rVV10 run on C₂₆H₁₆ (P1̄), external pressure of 1 GPa (remark: doubtful: the cell isn't fully relaxed; without LO-TO splitting) finished: maximum zone-center phonon frequency (no LO-TO splitting) = 3120 cm-1
MACE-MPA-0 (machine-learned potential) run on CuNi5Zn2 (I4/mmm) (remark: without LO-TO splitting) finished: maximum zone-center phonon frequency (no LO-TO splitting) = 265 cm-1
PET-OMat-S (machine-learned potential) run on Co₂Pd₃ (Cmmm) (remark: without LO-TO splitting) finished: maximum zone-center phonon frequency (no LO-TO splitting) = 251 cm-1
r2SCAN meta-GGA run on AlGaSc₂N₄ (I4̄), +3% uniaxial strain parallel to [110] (remark: without LO-TO splitting) finished: maximum zone-center phonon frequency (no LO-TO splitting) = 649 cm-1
HSEsol run on Ni5PbGe (P4/mmm) (remark: without LO-TO splitting) finished: maximum zone-center phonon frequency (no LO-TO splitting) = 311 cm-1
SevenNet-l3i5 (machine-learned potential) run on Cu₄RuTa (F4̄3m) (remark: without LO-TO splitting) finished: maximum zone-center phonon frequency (no LO-TO splitting) = 398 cm-1
SevenNet-l3i5 (machine-learned potential) run on LaYAl2O6 (R32) (remark: without LO-TO splitting) finished: maximum zone-center phonon frequency (no LO-TO splitting) = 720 cm-1
PET-OMat-S (machine-learned potential) run on WBaP₃ (C2/m) (remark: without LO-TO splitting) finished: maximum zone-center phonon frequency (no LO-TO splitting) = 396 cm-1
PET-OMat-S (machine-learned potential) run on Au3B2 (Imma) (remark: without LO-TO splitting) finished: maximum zone-center phonon frequency (no LO-TO splitting) = 441 cm-1
GGA-PBEsol run on CuLa₃N₃ (P4/mmm) (remark: without LO-TO splitting) finished: maximum zone-center phonon frequency (no LO-TO splitting) = 609 cm-1
MACE-MPA-0+D3(BJ) (machine-learned potential) run on Sr2PbO4 (I4/mmm) (remark: without LO-TO splitting) finished: maximum zone-center phonon frequency (no LO-TO splitting) = 636 cm-1
HSE06+D3 run on CO₂ (Pbcn), external pressure of 2 GPa (remark: without LO-TO splitting) finished: maximum zone-center phonon frequency (no LO-TO splitting) = 2472 cm-1; vs experiment: CO2 (alpha-CO2 (cubic), Pa-3): highest zone-centre phonon = 2344 cm⁻¹ (film, 65 K, infrared transmission spectroscopy)